Simulation summary

## IrRh₂Fe₃Cu₂ in Fmmm
MACE-MPA-0 (machine-learned potential) results
atomic volume: 13 Å³ per atom

## Nb₃Ru₄In in R3̄m, (0001)-plane biaxial strain: +1.5%
HSE06 results
atomic volume: 16 Å³ per atom

## MnFe8Co3Pt4 in P4mm
PET-OMat-S (machine-learned potential) results
atomic volume: 13 Å³ per atom

## Ba₃SnBr₂ in Immm
r2SCAN results
atomic volume: 42 Å³ per atom

## Tl₂BiO₅ in C2/c
r2SCAN results
atomic volume: 15 Å³ per atom

## Cu₂Ga₂Sn in P3̄m1
PET-OMat-S (machine-learned potential) results
atomic volume: 18 Å³ per atom

## Ca₂Ir₃As₄ in P4mm
LDA results
atomic volume: 18 Å³ per atom

## YBiIn₂O₆ in P6̄m2
PBEsol results
atomic volume: 15 Å³ per atom

## TlRbSn₂O₃ in R3̄m
HSE06 results
atomic volume: 23 Å³ per atom

## Li3AuS2 in R32
LDA results
atomic volume: 21 Å³ per atom
observed: Li3AuS2 (Ibam): volume = 17.04 Å³/atom (153 K, diffraction)

## RhCo₅Ni₄ in P3m1, (0001)-plane biaxial strain: -2.25%
PBEsol results
atomic volume: 10 Å³ per atom

## Li₄FeN₂ in Immm
r2SCAN+rVV10 results
remark: doubtful: this method may have relaxed the cell to another structure than the given one
atomic volume: 12 Å³ per atom